DFT results

Formula & Symmetry & System & Method & Remark & Result & experiment \\
\hline
Zr2AuZn & Pmm2, #25 & - & PET-OMat-S (machine-learned potential) & - & formation energy -0.38 eV atom⁻¹ & - \\
La2BiSb & P4/mmm, #123 & - & hybrid DFT (HSE06) & without LO-TO splitting & ω_max(Γ) 124 cm^-1 & - \\
eta-AuSn4 & Ccce & +1.6% uniaxial strain along [001], other dimensions held & r²SCAN+SOC & - & calculated band gap 0.00 eV & - \\
strontium monoxide & P63/mmc, #194 & initial structure: wurtzite & DFT (LDA) & - & bulk modulus 84 GPa & SrO (Fm-3m): bulk modulus 88 GPa (ultrasonic pulse-echo) \\
GePb3C3Sn & Amm2, #38 & - & DFT (r2SCAN) & - & crystal density 8.382 g cm⁻³; average distance from each atom to its closest neighbor 2.351 angstrom; lattice parameter a 3.838 angstrom; unit-cell edge length b 7.835 angstrom; unit-cell parameter c 11.19 angstrom; average first-shell bond length around the Pb site 2.350 angstrom & - \\
InGa3SbAs3 & Pm, #6 & - & hybrid DFT (HSE06) & - & calculated E_g (direct) 0.566 eV & - \\
Sc3VRu4 & P4/mmm, #123 & - & DFT (r2SCAN) & - & formation energy -0.56 eV atom⁻¹ & - \\
BaO & P63mc & - & hybrid DFT (HSE06) & - & calculated E_g (direct) 3.782 eV & BaO (NaCl type, Fm-3m): smallest direct gap 3.98 eV (single crystal, 2 K, direct gap at X point) \\
Zr4Pd4Li3Ag & Imm2, #44 & - & PET-OMat-S (machine-learned potential) & doubtful: the cell and its end members may not have kept one structure & energy relative to the composition-weighted average of ZrPdAg and ZrPdLi in their I4mm forms -5.365 meV/atom & - \\
Cs2Rb6TeSe3 & Fmm2 & - & DFT (PBEsol) & - & static dielectric constant 6.4 & - \\
Ag2HgGeTe4 & I-4, #82 & -1.5% (001) biaxial strain & DFT (LDA) & - & E_strain 1.997 meV/atom; ⟨σ_∥⟩ (tension positive) -0.700 GPa & - \\
TiIr7 & Fm-3m & - & DFT (PBEsol) & without LO-TO splitting & ω_max(Γ) 217 cm^-1 & - \\